First-principles data

Q: What does DFT-r2SCAN give for RuIr (P-3m1)?
A: The average DOS within approximately ±0.2 eV of the Fermi level is 0.812 states/eV per atom.

Q: What does DFT-r2SCAN give for Cu$_2$TlTe$_2$ (101) (I4/mmm, tetragonal) (3.9 Å film)?
A: The average DOS within approximately ±0.2 eV of the Fermi level is 0.261 states/eV per atom.

Task: estimate the DFT-r2SCAN result for a two-dimensional (2D) nanosheet of Al$_2$In$_3$GaSe$_6$ (remark: doubtful).
Answer: EA 3.89 eV

Task: estimate the PET-MAD-S 1.6 (machine-learned potential) result for K$_5$Ba$_2$Sb$_3$ (I4/mmm, tetragonal).
Answer: E$_f$ -0.81 eV atom⁻¹

Task: estimate the DFT-PBEsol result for tungsten diphosphide (Cmc2$_1$, orthorhombic).
Answer: E$_f$ -0.49 eV atom⁻¹

Q: What does r2SCAN+D3(BJ) give for the (110) surface of CsTlClI (P4mm) (10.3 Å film) (remark: doubtful: it includes the strain energy of another functional's geometry)?
A: The surface energy σ is 0.14 J/m².

Task: estimate the HSE06@PBE result for 4H-carborundum (10$\bar{1}$0) (P6$_3$mc, hexagonal) (8.0 Å film, hydrogen-capped).
Answer: EA 1.86 eV

Q: What does DFT-PBE give for a boron atom occupying a carbon lattice site (BC) in Hf$_2$CH (R$\bar{3}$m, rhombohedral) (1 in 7)?
A: The average DOS within approximately ±0.4 eV of the Fermi level is 0.454 states/eV per atom.

Q: What does PET-OMat-S+D3(BJ) (machine-learned potential) give for AlIn$_3$Se$_4$ (P1, triclinic)?
A: The Γ-point frequency of the computational cell's topmost phonon branch is 318.6 cm^-1.

Q: What does TPSS give for a bismuth atom occupying a ruthenium lattice site (BiRu) in RuIrO$_4$ (P$\bar{4}$2$_1$m, tetragonal) (1 in 4) (remark: doubtful: it includes the strain energy of another functional's geometry)?
A: The ΔE$_{sub}$ is 1.33 eV.

Task: estimate the DFT-PBEsol result for Ti$_2$ReB$_2$ (P4/mbm, tetragonal).
Answer: a 5.899 angstrom and lattice parameter c 3.144 angstrom
In the lab, it shows a = 5.898, c = 3.189 Å (diffraction).

Task: estimate the DFT-r2SCAN result for a copper atom occupying a nickel lattice site (CuNi) in C15 ScNi$_2$ (1 in 16).
Answer: a 6.870 angstrom, ⟨d$_{NN}$⟩ (dopant site, 6-fold coordination) 2.434 angstrom and volumetric strain based on volume per atom 0.578 %

Task: estimate the DFT (LDA) result for a (110) film of TiFe (about 12 Å thick, with Cr for the outermost Fe).
Answer: average DOS within approximately ±0.2 eV of the Fermi level 0.873 states/eV per atom

Task: estimate the DFT-PBEsol result for a two-dimensional (2D) nanosheet of TaMo$_3$S$_8$ (remark: doubtful: the cell and its end members may not have kept one structure).
Answer: alloy formation energy referenced to the corresponding MoS$_2$ and TaS$_2$ sheets 15.27 meV atom⁻¹

Task: estimate the DFT-PBEsol result for Zr$_3$NbW$_2$N$_6$ (Cm, monoclinic).
Answer: volume per atom 11.2 A^3/atom

Task: estimate the WC result for Ta$_2$NbAl$_9$ (100) (C2/m, monoclinic) (4.2 Å film) (remark: doubtful: it includes the strain energy of another functional's geometry).
Answer: surface energy σ 2.46 J/m²

Task: estimate the RPBE result for CoCu (11$\bar{2}$0) (P$\bar{6}$m2, hexagonal) (8.6 Å film).
Answer: net spin moment 0.82 μB/atom

Q: What does DFT-PBE give for a magnesium atom occupying a zinc lattice site (MgZn) in ZnMn$_2$Se$_4$ (I4$_1$/amd, tetragonal) (1 in 4)?
A: The ΔE$_{sub}$ is -0.92 eV.

Q: What does DFT-PBEsol give for a neutral missing tin atom (VSn) (next to 1 C) in Sn$_3$CGe$_2$ (P3m1, trigonal) (24-atom cell)?
A: The maximum host-atom displacement is 0.736 angstrom.

Task: estimate the DFT-PBE result for the (110) surface of CoPt2Ni (Pmmm) (4.4 Å film).
Answer: surface energy σ 1.73 J/m²

Q: What does vdW-DF-cx give for lithium aluminum disulfide (11$\bar{2}$0) (R3m, rhombohedral) (11.3 Å film)?
A: The valence band maximum below the vacuum level is 5.85 eV.

Q: What does DFT-PBE give for the (1 0 0) facet of NdRh2Si2 (I4/mmm) (film thickness 4.0 Å) (remark: doubtful: it includes the strain energy of another functional's geometry)?
A: The surface energy σ is 1.87 J/m².

Q: What does DFT-PBEsol give for zinc blende SiGe (110) (F$\bar{4}$3m, cubic) (7.9 Å film, hydrogen-capped)?
A: The EA is 3.41 eV.

Q: What does DFT-PBE give for Li$_2$GaPTe (110) (P4/mmm, tetragonal) (10.1 Å film) (remark: doubtful)?
A: The average DOS within approximately ±0.2 eV of the Fermi level is 0.266 states/eV per atom.

Q: What does DFT-PBE give for SrCaTi$_2$O$_6$ (Fm$\bar{3}$m, cubic)?
A: The volume per atom is 12.0 A^3/atom.

Task: estimate the DFT-PBEsol result for B2 PdAl.
Answer: average DOS within approximately ±0.2 eV of the Fermi level 0.315 states/eV per atom and mean magnitude of the group velocity on the Fermi surface 10.66 10⁵ m/s

Task: estimate the DFT-r2SCAN result for a phosphorus atom occupying a carbon lattice site (PC) in CSi$_7$ (P$\bar{4}$m2, tetragonal) (1 in 4) (remark: doubtful).
Answer: ΔE$_{sub}$ -1.99 eV

Task: estimate the SevenNet-0+D3(BJ) (machine-learned potential) result for a phosphorus atom occupying a nitrogen lattice site (PN) (site 1 of 6) in InGa$_3$Al$_2$N$_6$ (Cm, monoclinic) (1 in 12).
Answer: ΔE$_{sub}$ 3.03 eV

Task: estimate the optB86b-vdW result for the (001) surface of ScInN2 (I41/amd) (6.8 Å film).
Answer: EA 3.90 eV

Q: What does DFT-PBEsol give for Cs$_2$ClBr (10$\bar{1}$0) (R$\bar{3}$m, rhombohedral) (4.4 Å film)?
A: The EA is 1.75 eV.

Task: estimate the DFT-r2SCAN result for the (100) surface of Zr3Ga2 (P4/mbm) (10.9 Å film).
Answer: work function φ 3.74 eV

Task: estimate the DFT-PBEsol result for a copper atom occupying a germanium lattice site (CuGe) in SnGeSeTe (Pmm2, orthorhombic) (under -0.75% of biaxial strain in the (001) plane (on the ordered crystal's own axes), 12.5% Cu).
Answer: a 4.122 angstrom, b 5.866 angstrom, lattice parameter c 4.480 angstrom, ⟨d$_{NN}$⟩ (dopant site, 4-fold coordination) 2.636 angstrom and volumetric strain based on volume per atom -0.231 %